Calculated properties

formula, symmetry, system, functional, result, expt.
cotunnite (lead(II) chloride), -, at 4 GPa, HSE06, theoretical minimum vertical band gap 5.016 eV, "PbCl2 (orthorhombic, Pnma) at ambient pressure: band gap 4.86 eV (5 K, from n=1 and n=2 excitons, assumed hydrogenic, exciton series)"
Zr3SnO8, P-43m, -, PBEsol, theoretical minimum vertical band gap 4.051 eV, -
CsKPb2O3, C2, -, RS-DDH, theoretical minimum vertical band gap 3.103 eV, -
ZrRb2F4Cl2, C2/m, -, DD-RSH-CAM, theoretical minimum vertical band gap 9.540 eV, -
AgCsPo, P4/nmm, (001) in-plane biaxial strain of +1%, CAM-B3LYP+SOC, theoretical minimum vertical band gap 2.438 eV; ΔE vs. the undeformed cell 0.613 meV/atom; avg. in-plane stress (+ = tension) 0.252 GPa, -
HfSnS3Se, Cm, -, LDA, theoretical minimum vertical band gap 1.187 eV, -
AlGa4Sb5, I-4m2, -, r2SCAN+rVV10, theoretical minimum vertical band gap 0.611 eV, "Al0.2Ga0.8Sb (alloy, F-43m): band gap 0.94 eV (300 K, cast ingot, p-type 8.6e17 to 2.8e18 cm-3, optical)"
ZnCd2BeTe4, I-4, -, HSE06, theoretical minimum vertical band gap 2.241 eV, -
Pb6SSe5, C2/m, -, HSE06, theoretical minimum vertical band gap 0.806 eV, -
TiSi3O8, C2/m, -, PBEsol, theoretical minimum vertical band gap 1.744 eV, -
PbHgSn4S2Te4, Cm, -, HSE06, theoretical minimum vertical band gap 0.805 eV, -
NaO (sodium peroxide), P6_3/mmc, at 1.5 GPa, LC-ωPBE, theoretical minimum vertical band gap 9.846 eV, -
K2LiP, R3m, -, r2SCAN+D3(BJ), theoretical minimum vertical band gap 0.914 eV, -
CaSrS6, P-4, -, HSE06, theoretical minimum vertical band gap 2.628 eV, -
Au3Rb2CsSb2, R-3m, -, HSE06, theoretical minimum vertical band gap 1.651 eV; hole eff. mass (directional harmonic avg.) 0.468 m_e, -
beta-cristobalite silicon dioxide, I-42d, "(110) in-plane biaxial strain of +4.5%, no out-of-plane cell relaxation", GW (G0W0@PBE), theoretical minimum vertical band gap 8.485 eV, "unstrained SiO2 (P42/mnm): optical gap 8.75 eV (single crystal, 290 K, optical absorption threshold)"
CsKLi2ZrS4, P2, -, MS1, theoretical minimum vertical band gap 3.588 eV, -
CdMgCs2Br6, Fm-3m, -, HSE06, theoretical minimum vertical band gap 2.717 eV, -
Mg3BeSeTe3, P3m1, -, HSE06, theoretical minimum vertical band gap 2.696 eV, -
Zn3Cd2S4Te, R3m, lattice fixed to that of Mg2Zn3S4Te, HISS, theoretical minimum vertical band gap 0.857 eV, -
HP1-silicon disulfide, -, [010] axis strained uniaxially by +1.6%, HSE06+D3, theoretical minimum vertical band gap 4.584 eV, -
Pb2O3 (lead sesquioxide), P2_1/c, [100] axis strained uniaxially by +3%, DD-RSH-CAM, theoretical minimum vertical band gap 2.592 eV, -
tetragonal bismuth oxide iodide, -, -, HSE06+D3(BJ), theoretical minimum vertical band gap 2.650 eV, "smallest direct gap 1.94 eV (298 K, optical absorption)"
BiLi2RbBr3Cl3, P1, (100) in-plane biaxial strain of -1%, evGW0@r2SCAN, theoretical minimum vertical band gap 6.040 eV, -